First-principles data

| compound | space group | system | method | volume [Å³ per atom] | expt. |
|---|---|---|---|---|---|
| WC-type MoP | - | - | PET-OMAD-S (machine-learned potential) | 14 | volume = 14.35 Å³/atom (diffraction) |
| Pd | - | biaxially strained by +2.25% in the (001) plane | EAM (force field) | 15 | unstrained Pd (Fm-3m): volume = 14.75 Å³/atom (diffraction) |
| 3C-SiC | - | biaxially strained by +1% in the (001) plane | GFN1-xTB (tight binding) | 11 | unstrained SiC (F-43m): volume = 10.35 Å³/atom (diffraction) |
| AlB2-type NbB2 | P6/mmm | - | PBEsol | 9 | - |
| cubic C | Fd-3m | +0.8% uniaxial deformation along [001] | RPBE | 6 | unstrained C (Fd-3m): volume = 5.67 Å³/atom (303 K, diffraction) |
| alpha-Sc | - | - | PBEsol | 24 | volume = 24.81 Å³/atom (diffraction) |
| rock-salt BaS | Fm-3m | - | PBEsol | 32 | volume = 32.58 Å³/atom (diffraction) |
| trigonal GeSSe | P3m1 | -1% uniaxial deformation along [0001] | PBE+D3(BJ) | 21 | - |
| tetragonal TiCuAl2 | P4/mmm | - | PBE | 15 | - |
| rock-salt ZrN | Fm-3m | - | WC | 12 | volume = 11.99 Å³/atom (diffraction) |
| B2 ZrRu | Pm-3m | - | MS2 | 17 | volume = 17.21 Å³/atom (diffraction) |
| zinc-blende AlP | F-43m | under 0.5 GPa | PBEsol | 20 | - |
| cubic Li2PdSb | F-43m | - | rev-vdW-DF2 | 16 | - |
| TaAu | Pm-3m | - | PW91 | 18 | - |
| rhombohedral LiRhO2 | R-3m | - | PBE | 12 | - |
| A15 V3Sn | - | - | SevenNet-0 (machine-learned potential) | 15 | volume = 15.39 Å³/atom (diffraction) |
| cubic CdS | F-43m | - | PET-OMAD-S (machine-learned potential) | 25 | volume = 24.81 Å³/atom (diffraction) |
| tetragonal AlBN2 | P-4m2 | - | PBEsol | 8 | - |
| wurtzite BP | - | - | rSCAN | 12 | BP (F-43m): volume = 11.77 Å³/atom (diffraction) |
| GaAlN2 | P4/mmm | -2.4% biaxial strain in the (001) plane | PBEsol+D3 | 9 | - |
| cooperite (PtS) | - | under 4 GPa | PET-MAD-S 1.6 (machine-learned potential) | 18 | PtS (P42/mmc) at ambient pressure: volume = 18.36 Å³/atom (diffraction) |
| tetragonal Sr2ZnN2 | I4/mmm | biaxially strained by +0.75% in the (001) plane | PET-MAD-S 1.6 (machine-learned potential) | 19 | unstrained Sr2ZnN2 (I4/mmm): volume = 19.24 Å³/atom (diffraction) |
| 2H delafossite CuInO2 | - | - | AM05 | 14 | CuInO2 (R-3m): volume = 13.60 Å³/atom (diffraction) |
| tetragonal ordered CuAl0.5In0.5Te2 | I-4 | - | LDA | 27 | - |